Computed values

| compound | symmetry | case | observed | theory | remark | result |
|---|---|---|---|---|---|---|
| rhombohedral Na₂CaBe₂F₈ | R3̄m, #166 | - | - | r²SCAN | - | volume 10.8 Å³/atom |
| orthorhombic chromium disilicide | Fddd, #70 | - | CrSi2 (P6222): smallest direct gap 0.67 eV (optical absorption) | r²SCAN | doubtful: the gap is so narrow that the bands may be crossed or inverted | theoretical smallest direct gap 0.583 eV |
| monoclinic Ti₂NbWC₃ | Cm, #8 | - | - | GGA-PBEsol | - | density of states within about 0.2 eV of the Fermi level 0.385 states/eV per atom |
| tetragonal Bi₂OS₂ | P4/nmm, #129 | biaxial ε_∥ = -2.25%, (001) plane | Bi2OS2 (P4/nmm): optical gap 0.99 eV (from a Tauc plot that assumes a direct transition, at an unstated temperature, by diffuse reflectance, on a powder) | HSE06+D3 | - | theoretical band gap 1.34 eV |
| tetragonal Ti₄CoCu₈Al₃ | P4/mmm, #123 | at a pressure of 12 GPa | - | r²SCAN+rVV10 | - | density of states within about 0.4 eV of the Fermi level 0.531 states/eV per atom; spin polarisation near the Fermi level 2.50 %; largest spin moment on one atom 1.715 μB |
| monoclinic Ca₅Mg | C2/m, #12 | - | - | r²SCAN+SOC | - | energy of formation 0.00 eV/atom |
| orthorhombic SrCuZnAs₂ | F222, #22 | I4̄m2 ordering | - | GGA-PBEsol | - | volume 19.8 Å³/atom |
| tetragonal bismuth oxytelluride | I4/mmm, #139 | uniaxial [110] strain of +0.5% | - | MN12-SX | - | theoretical smallest direct gap 1.711 eV |
| monoclinic TaMn₂S₆ | C2/m, #12 | treated as non-magnetic | - | rev-vdW-DF2 | - | volume 16.5 Å³/atom |
| tetragonal Ti₄WCu₃ | P4/mmm, #123 | ε_biax = -4.5% in the (100) plane, all other strains zero | - | r²SCAN | - | net moment 0.28 μB/atom |
| tetragonal TaPt₃ | I4/mmm, #139 | - | - | r²SCAN | - | elastic constant C33 386.3 GPa; elastic constant C44 134.4 GPa; Poisson's ratio (Hill average) 0.321; longitudinal speed of sound in a polycrystal 4.621 km/s; transverse speed of sound in a polycrystal 2.373 km/s; elastic Debye temperature 316.5 K |
| monoclinic Y₂PdGe | P2₁/m, #11 | - | - | MACE-MPA-0 (machine-learned potential) | without LO-TO splitting | top optical phonon 166 cm-1 |
| C2H6Zn | P21/c | at 8 GPa | - | r²SCAN+D3(BJ) | - | hole mass (harmonic mean over directions) 1.369 m_e |
| C18H10Cl2Bi2 | P21/c | - | - | r²SCAN+D3(BJ) | - | volume 13.5 Å³/atom |
| RbCrSnSe4 | P1 | P1 order with 56% unlike pairs | - | MACE-MPA-0 (machine-learned potential) | - | energy of formation -0.68 eV/atom |
| tetragonal Ir₄HgIn₃ | P4/mmm, #123 | - | - | DFT-LDA | - | density of states within about 0.2 eV of the Fermi level 0.292 states/eV per atom |
| Rb2ZnPo2 | Ibam | - | - | N12 | doubtful: it includes the strain energy of another functional's geometry | energy of formation -0.60 eV/atom |
| Nb3Mn5Co3Zn | P3m1 | - | - | PET-OMat-S (machine-learned potential) | - | shear modulus (Hill average) 78.40 GPa; Young's modulus (Hill average) 205.8 GPa; elastic constant C11 300.9 GPa; elastic constant C12 131.1 GPa; elastic constant C13 121.7 GPa; elastic constant C33 298.9 GPa |
| antiperovskite Sr3SnO | Pm-3m | - | - | WC | - | volume 26.4 Å³/atom |
| tetragonal CdZnTe₂ | P4/mmm, #123 | - | - | DFT-LDA | - | volume 24.0 Å³/atom |
| monoclinic Hg₃AsCl₂Br | Pm, #6 | - | - | MACE-MPA-0 (machine-learned potential) | - | volume 34.5 Å³/atom |
| NaCl-type tin monoselenide | - | - | - | DFT-LDA | - | energy relative to the I4/mmm structure -60.85 meV/atom |
| SrNiP6 | C2/m | - | - | PET-OMat-S (machine-learned potential) | - | shear modulus (Hill average) 24.02 GPa; Young's modulus (Hill average) 61.14 GPa; Poisson's ratio (Hill average) 0.273; longitudinal speed of sound in a polycrystal 4.771 km/s; transverse speed of sound in a polycrystal 2.666 km/s; elastic Debye temperature 323.4 K |
| rhombohedral Ta₅Ga₂C₃ | R3̄m, #166 | - | - | PET-OMat-S (machine-learned potential) | - | energy of formation -0.58 eV/atom |